LaPdZnGe2 [I-4m2], -2% biaxial strain in the (110) plane by DFT-PBEsol → minimum optical phonon frequency ω_min at the Γ point (imaginary modes negative) 32.52 1/cm
Ba-Zn-Ag-Ga compound BaZn₂AgGa [I4mm, #107] by DFT-r2SCAN → density of electronic states g(E) within roughly 0.4 eV on either side of the Fermi level 0.478 states/eV per atom, highest zone-center phonon frequency of the computed cell 183.3 1/cm, enthalpy of mixing ΔH_mix from the I4mm end members BaZn₃Ga and BaAg₃Ga -4.557 meV per atom
lanthanum cobalt phosphide (LaCoP) [I4₁md, #109] by PET-OMat-S (machine-learned potential) → formation enthalpy -1.01 eV per atom
CuGaW2O6 [R3], -0.8% biaxial strain in the (0001) plane by HISS → density of electronic states g(E) within roughly 0.2 eV on either side of the Fermi level 0.344 states/eV per atom, strain energy per atom 1.339 meV per atom, mean biaxial stress (tension positive) -2.667 GPa
Cu₂HgSiS₄ [Pc, #7] by DFT-r2SCAN → hole effective mass (harmonic mean over directions) 0.594 mₑ
barium strontium fluoride (BaSrF₂) [R3̄m, #166] by r²SCAN-L → formation enthalpy -3.00 eV per atom
AgCuF6 [R-3], +2.4% biaxial strain in the (11-20) plane by DFT-HSE06 (remark: without LO-TO splitting) → highest phonon wavenumber at q = 0 (without LO–TO splitting) 548 1/cm
barium palladium hydride (BaPdH₂) [R3̄m, #166] by DFT-PBEsol → hole effective mass (harmonic mean over directions) 0.386 mₑ, Hill-averaged shear modulus GH 7.43 GPa, E_VRH 20.63 GPa, elastic modulus C11 61.78 GPa, elastic modulus C12 30.62 GPa
potassium lutetium niobium oxide (KLu₂NbO₆) [C2/m, #12] by DFT-r2SCAN → static εr 16.8
Mo-Ir-Cu compound MoIr₂Cu [P4/mmm, #123] by PET-OMat-S (machine-learned potential) → Hill-averaged shear modulus GH 116.9 GPa, E_VRH 301.5 GPa, elastic modulus C11 440.0 GPa, elastic modulus C12 119.2 GPa, elastic modulus C13 187.6 GPa, elastic modulus C33 294.8 GPa
Ta₃AlC₂ MAX phase by DFT-r2SCAN → volume 13.2 Å³ per atom [experimental value: volume 13.32 Å³/atom (293 K, diffraction)]
Ga₃AsSb₂ [Pmm2, #25] by DFT-r2SCAN → computed min. direct gap 0.204 eV